Simulation summary

Task: estimate the PET-MAD-S 1.6+D3(BJ) (machine-learned potential) result for Bi4Se4Br3Cl [Cm].
Answer: ΔEf -0.8 eV per atom

Q: What does r²SCAN give for Sn2TiO4 [No. 164]?
A: The ΔEf is -1.8 eV per atom.

Task: estimate the HSE06 result for ScAsO4 [No. 60].
Answer: electron band mass 1.84 m0

Q: What does PET-OMat-S (machine-learned potential) give for AgRhS2 [R-3m]?
A: The mean atomic volume is 20 Å³ per atom.

Task: estimate the HSE06 result for Mg3VRh4 [No. 166].
Answer: average DOS within approximately ±0.2 eV of the Fermi level 0.394 states/eV per atom

Task: estimate the PET-OMAD-S (machine-learned potential) result for K5AuIBr3 [No. 8].
Answer: incompressibility 12 GPa

Q: What does optB88-vdW give for Ti3Ru [No. 63]?
A: The average DOS within approximately ±0.2 eV of the Fermi level is 1.032 states/eV per atom.

Q: What does PBEsol give for Bi2O2Se [No. 71]?
A: The ΔEf is -0.9 eV per atom.
In experiments on Bi2O2Se (I4/mmm), the formation enthalpy is -438 kJ/mol (give or take 0.035, at 298 K, from decomposition pressures).